compound & symmetry & lab value & functional & remark & bulk modulus [GPa] \\
\hline
Ga$_{2}$InO$_{6}$Sc & R3 & - & MACE-MPA-0 (machine-learned potential) & - & 176 \\
GeHfSi$_{3}$TiZr$_{2}$ & Pm & - & PET-OMAD-S (machine-learned potential) & - & 136 \\
BaO$_{6}$PbSrTi & Pmm2 & - & PBE & - & 92 \\
Cd$_{4}$Mg$_{3}$ & C2/m & - & PET-OMat-S (machine-learned potential) & - & 41 \\
Al$_{5}$As$_{5}$GaSb & Pm & - & SevenNet-l3i5 (machine-learned potential) & - & 61 \\
Cs3TaO8 & I-42m & - & LDA & - & 40 \\
MoOS$_{3}$W & Amm2 & - & PET-MAD-S 1.6 (machine-learned potential) & - & 179 \\
ordered Ta$_{0.5}$Nb$_{0.5}$ & Pm$\bar{3}$m & - & r²SCAN & - & 192 \\
MnReS4 & P-1 & - & MACE-MPA-0+D3(BJ) (machine-learned potential) & - & 58 \\
Li4Cl3Br & R-3m & - & PBE & - & 30 \\
AgAl$_{3}$ & Pm$\bar{3}$m & - & MACE-MPA-0 (machine-learned potential) & - & 78 \\
CsSrF3 & Pm-3m & - & PET-MAD-S 1.6 (machine-learned potential) & - & 44 \\
ordered K$_{0.75}$Na$_{0.25}$H & Pm$\bar{3}$m & - & PBE & - & 16 \\
MgN$_{6}$Si$_{3}$Zn$_{2}$ & P31m & - & r²SCAN+D3(BJ)-ATM & - & 183 \\
Li$_{2}$NbO$_{6}$Ta & R3 & - & PBE & - & 83 \\
MgCdIn4O8 & F-43m & - & PBEsol & - & 141 \\
InO$_{3}$V & R3c & - & PET-OMat-S (machine-learned potential) & - & 172 \\
HgS$_{3}$Zr & R$\bar{3}$c & - & MACE-MPA-0 (machine-learned potential) & - & 73 \\
CoNiGeSi & Pmc21 & - & SevenNet-0 (machine-learned potential) & - & 161 \\
CoNiPt6Si8 & Cm & - & PET-OMat-S (machine-learned potential) & - & 176 \\
NS$_{2}$Sc$_{3}$ & Immm & - & MACE-MPA-0 (machine-learned potential) & - & 99 \\
CaMgZn2Sn2Se8 & C2 & - & PET-MAD-S 1.6 (machine-learned potential) & - & 28 \\
CoRuTa$_{2}$ & P4/mmm & - & PBEsol & not the ground state & 226 \\
AlAuCu$_{2}$ & Pmmm & - & MACE-MPA-0 (machine-learned potential) & - & 124 \\
La$_{2}$LuO$_{6}$Sc & Pm & - & MACE-MPA-0 (machine-learned potential) & - & 85 \\
CdNa$_{4}$S$_{4}$Zn & I222 & - & PBEsol & - & 30 \\
Ba$_{5}$S$_{12}$Sr$_{3}$Zn$_{4}$ & Pm & - & PET-MAD-S 1.6+D3(BJ) (machine-learned potential) & - & 50 \\
ZnGe2O5 & Cmcm & - & r²SCAN & - & 199 \\
rock-salt NSc & - & bulk modulus = 221 GPa (powder, synchrotron XRD in a diamond anvil cell to 53.9 GPa) & MACE-MPA-0 (machine-learned potential) & - & 193 \\
MgZnSn2O6 & R3 & - & PBEsol & - & 156 \\
Co2Ir2C & P4/mmm & - & PET-OMat-S (machine-learned potential) & - & 234 \\
Al$_{3}$Co & Pm$\bar{3}$m & - & LDA & - & 142 \\